Cs2Au2HfSe3S in P1, no. 1, cell parameters taken from Cs2Ag2HfSe3S
functional: DFT-HSE06
calculated bandgap energy: 1.83 eV

Nb2WMo in C2/m, no. 12
functional: DFT-r2SCAN
volume: 16.7 Å³/atom

In2NAs in P-4m2, no. 115, (001) in-plane biaxial strain of -1.6%
functional: DFT (LDA)
D(E) averaged from about 0.2 eV below to about 0.2 eV above EF: 0.222 states/eV per atom
Fermi velocity averaged over the Fermi surface: 3.138 10⁵ m/s
energy relative to the unstrained structure: 3.581 meV/atom
avg. in-plane stress (+ = tension): -1.605 GPa

SrSi2-type BaSi2, (001) in-plane biaxial strain of +2.4%
functional: SOGGA
remark: without LO-TO splitting
maximum zone-center phonon frequency (no LO-TO splitting): 373 cm^-1
measured: BaSi2 (orthorhombic, Pnma): highest zone-centre phonon 486 cm⁻¹ (film, Raman microscopy)

MnPt4 in I4/m, no. 87
functional: DFT-HSE06
remark: not the ground state
volume: 15.2 Å³/atom

InGa3Al2Sb6 in Pmm2, no. 25
functional: PET-OMAD-S (machine-learned potential)
ΘD (elastic): 238.7 K

In2C3N6 in R-3c, no. 167
functional: r2SCAN+SOC
volume: 14.1 Å³/atom

La2PdZnAs2O2 in P-4m2, +0.8% biaxial strain in the (110) plane
functional: PBEsol+DMFT
calculated bandgap energy: 0.00 eV

KNaCdSn in F-43m, no. 216
functional: DFT-PBEsol
remark: doubtful: two programs disagree under PBEsol
polycrystalline longitudinal sound velocity: 3.143 km s⁻¹
polycrystalline transverse sound velocity: 1.779 km s⁻¹
ΘD (elastic): 198.7 K

BaC2 in C2/c, no. 15
functional: DFT-r2SCAN
lowest optical phonon frequency at Γ (imaginary shown as negative): 51.04 cm^-1

MgP2 in Pna21
functional: DFT-r2SCAN
calculated lowest direct bandgap: 1.817 eV

MoAl in P4/nmm, no. 129
functional: DFT-HSE06
D(E) averaged from about 0.2 eV below to about 0.2 eV above EF: 0.357 states/eV per atom
Fermi velocity averaged over the Fermi surface: 5.927 10⁵ m/s

spinel CdIn2O4 in Fd-3m, no. 227, +1% axial strain in the [001] direction
functional: PBE0
volume: 13.9 Å³/atom
measured: unstrained CdIn2O4 (Fd-3m): volume 13.75 Å³/atom (diffraction)

Y2BiSbTe6 in Pm, no. 6
functional: DFT-PBEsol
lowest optical phonon frequency at Γ (imaginary shown as negative): 34.84 cm^-1

CdAlSiN3 in P21, no. 4, (100) in-plane biaxial strain of -1.5%
functional: DFT-PBEsol
energy relative to the unstrained structure: 5.792 meV/atom
avg. in-plane stress (+ = tension): -5.481 GPa

Ga3BP4 in R3m
functional: BEEF-vdW
volume: 18.7 Å³/atom

NaLiGa2S4 in I-4, no. 82
functional: r2SCAN+D3(BJ)
direction-averaged optical dielectric constant: 4.372
zero-frequency electronic refractive index (directional average): 2.091
signed birefringence (nε − nω): 0.032

InGa3Sb4 in R3m, no. 160
functional: DFT (LDA)
arithmetic mean of the Voigt and Reuss shear moduli: 28.50 GPa
VRH-averaged elastic modulus E: 72.36 GPa
c11: 92.56 GPa
c12: 33.49 GPa
c13: 29.00 GPa
c33: 102.7 GPa

Na6OTe2 in P-3m1
functional: r2SCAN+D3(BJ)-ATM
effective mass of electrons: 0.24 m_e

Zr4SnC2As in P-6m2, no. 187
functional: PET-OMAD-S (machine-learned potential)
enthalpy of formation: -1.00 eV/atom

InNbO4 in P2/c, no. 13
functional: DFT-PBEsol
lowest optical phonon frequency at Γ (imaginary shown as negative): 115.1 cm^-1
average κL at 300 K: 8.803 W/m-K
lattice thermal conductivity (κxx + κyy + κzz)/3 at 300 K with one isotope per element: 8.809 W/m-K

Pd2NiSn in Fm-3m, no. 225
functional: LAK
D(E) averaged from about 0.2 eV below to about 0.2 eV above EF: 0.610 states/eV per atom
Fermi velocity averaged over the Fermi surface: 5.810 10⁵ m/s

WMo2O8 in P-3m1, +1.5% biaxial strain in the (0001) plane
functional: DFT-r2SCAN
D(E) averaged from about 0.4 eV below to about 0.4 eV above EF: 0.286 states/eV per atom

Mg2CdZn3Te6 in P3m1, no. 156
functional: DFT-PBEsol
enthalpy of formation: -0.52 eV/atom